Experimentally, PbS (Fm-3m) has a band gap of 0.4 eV (galena). galena (PbS) [Fm-3m] was studied in HSE06, where its theoretical energy gap equals 0.85 eV.
As measured, K2O2 (Cmce) has a formation enthalpy of -494.1 kJ/mol (298.15 K). Within HSE06+D3, K2O2 [Cmce] is found to have a formation energy of -1.18 eV atom⁻¹.
Experiment gives Y3Al5O12 (Ia-3d) a volume of 10.77 Å³/atom (293 K, diffraction). Within PBEsol, YAG (Y3Al5O12) [Ia-3d] is found to have an average volume per atom of 10.8 Å3/atom.
In experiments on ZrSiO4 (I41/amd), the refractive index is 1.94 (zircon, single crystal, at 589 nm) and the size of the birefringence is 0.055 (zircon, single crystal, visible). Within HSE06, zircon (ZrSiO4) (remark: of the electrons alone, at long wavelengths) is found to have a refractive index (RI) of 1.92 and a birefringence Δn of 0.0560.
As measured, KCl (Fm-3m) has a volume of 31.15 Å³/atom (diffraction). Within RPBE, KCl is found to have an average volume per atom of 35.6 Å3/atom.
When Rh (Fm-3m) is measured, a = 3.803 Å (fcc). Within HSE06+D3, Rh is found to have an a of 3.735 angstrom.
CsNbB2O6 [Pmn2_1] was studied in HSE06, where its formation energy equals -2.62 eV atom⁻¹.
Within PBE, Cs2Sb [Pnma] (remark: it relaxed far from the starting structure) is found to have a formation energy of -0.41 eV atom⁻¹.
As measured, MgBr2 (P-3m1) has a formation enthalpy of -524.3 kJ/mol (hexagonal, 298 K). Within r2SCAN, MgBr2 [P-3m1] is found to have a formation energy of -1.72 eV atom⁻¹.
Within r2SCAN with independent particles and r2SCAN's gap, Li2GeO3 [Cmc2_1] (on the r2SCAN structure) is found to have an ε_inf of 2.99.
rock-salt CaTe [Fm-3m] was studied in rVV10, where its isotropic modulus of rigidity equals 24.6 GPa, its polycrystalline elastic modulus E equals 60.8 GPa, its Poisson's ratio of a randomly oriented polycrystal equals 0.237, its C11 equals 86.8 GPa, its C12 equals 14.4 GPa and its C13 equals 14.4 GPa.
type-II clathrate Na3Si17 was studied in r2SCAN0, where its average volume per atom equals 19.7 Å3/atom.
When Fe3Ga (Fm-3m) is measured, a = 5.812 Å. D03 Fe3Ga was studied in PBEsol, where its a equals 5.666 angstrom.
CaTi2O4-type MgCr2O4 was studied in r2SCAN0 (remark: in its own antiferromagnetic order), where its magnetization M equals 0.00 Bohr magnetons per atom.
In experiments on CoSi (P213), a = 4.444 Å (B20). Within LDA, B20 CoSi is found to have an a of 4.350 angstrom.
Experiment gives Ba4Cu3Ge20 (Pm-3n) a = 10.676 Å (diffraction). Within LDA, Ba4Cu3Ge20 [Pm-3n] is found to have an a of 10.507 angstrom.
As measured, Ba2NiWO6 (Fm-3m) has a = 8.075 Å (polycrystal, powder X-ray diffraction). Ba2NiWO6 [Fm-3m] was studied in HSEsol, where its a equals 7.984 angstrom.
Within vdW-DF-cx, KAg2PS4 [I-42m] is found to have a theoretical smallest direct band-gap energy Eg,dir of 1.56 eV.
Within revPBE+D3, Tb3Fe5O12 [Ia-3d] is found to have a C33 of 240 GPa, a C44 of 66.4 GPa and a C66 of 66.4 GPa.
As measured, BaTiO3 (Pm-3m) has a bulk modulus of 200 GPa (cubic perovskite). cubic perovskite BaTiO3 was studied in PBE, where its bulk elastic modulus equals 163 GPa.
As measured, PbTe (Fm-3m) has a shear modulus of 22 GPa (cubic, polycrystal, 293 K, isotropic average from single-crystal data), a Young's modulus of 54.1 GPa (300 K, ultrasonic pulse-echo), a Poisson's ratio of 0.256 (isotropic average of measured elastic constants), a C11 of 104 GPa (ultrasound velocity) and a C12 of 7.7 GPa (300 K). altaite (PbTe) was studied in BLYP, where its isotropic modulus of rigidity equals 21.1 GPa, its polycrystalline elastic modulus E equals 52.0 GPa, its Poisson's ratio of a randomly oriented polycrystal equals 0.232, its C11 equals 81.8 GPa, its C12 equals 7.5 GPa and its C13 equals 7.5 GPa.
When CuI (F-43m) is measured, the volume is 27.74 Å³/atom (diffraction). marshite (CuI) was studied in LDA, where its average volume per atom equals 25.2 Å3/atom.
When CsCeCdSe3 (Cmcm) is measured, the band gap is 2.4 eV (orthorhombic). Within LC-ωPBE, CsCeCdSe3 [Cmcm] (on the r2SCAN+rVV10 structure) is found to have a theoretical smallest direct band-gap energy Eg,dir of 7.78 eV.
Experiment gives YAu2 (I4/mmm) a = 3.691, c = 8.959 Å (MoSi2 type). YAu2 [I4/mmm] was studied in optB86b-vdW, where its a equals 3.711 angstrom and its c-axis lattice parameter equals 8.999 angstrom.
Ti3SiC2 [P6_3/mmc] was studied in revPBE+D3, where its formation energy equals -0.94 eV atom⁻¹.
Measurements on K2O (Fm-3m) find a volume of 22.22 Å³/atom (diffraction). Within MS2, antifluorite K2O is found to have an average volume per atom of 21.6 Å3/atom.
In the lab, AgSbO3 (Fd-3m) shows a band gap of 2.3 eV (powder, spectroscopic ellipsometry). Within r2SCANh, pyrochlore AgSbO3 (on the r2SCAN structure) is found to have a theoretical energy gap of 1.84 eV.
Experiment gives Ti2Ga (P63/mmc) a = 4.51, c = 5.5 Å (Ni2In type, approximate composition, X-ray diffraction). Within vdW-DF-cx, Ti2Ga [P63/mmc] is found to have an a of 4.483 angstrom and a c-axis lattice parameter of 5.393 angstrom.
As measured, AlP (F-43m) has a refractive index of 3 (zincblende, at 500 nm). Within BLYP, B3 AlP (remark: of the electrons alone, at long wavelengths) is found to have a refractive index (RI) of 2.81 and a birefringence Δn of 0.000.
When AlCl3 (C2/m) is measured, a = 5.914, b = 10.234, c = 6.148 Å (diffraction structure refinement, on the paper's own axes). AlCl3 [C2/m] was studied in r2SCAN, where its a equals 5.964 angstrom, its b-axis lattice constant equals 10.325 angstrom, its c-axis lattice parameter equals 6.371 angstrom and its crystallographic angle β equals 107.58 degrees.
FeSiO3 orthopyroxene was studied in r2SCAN+D4 (remark: in its own antiferromagnetic order), where its magnetization M equals 0.00 Bohr magnetons per atom.
Measurements on Cr7C3 (Pnma) find a = 4.526, b = 7.01, c = 12.142 Å (diffraction, on the paper's own axes). Within HSE06+D3, Cr7C3 [Pnma] is found to have an a of 4.728 angstrom, a b-axis lattice constant of 7.049 angstrom and a c-axis lattice parameter of 12.587 angstrom.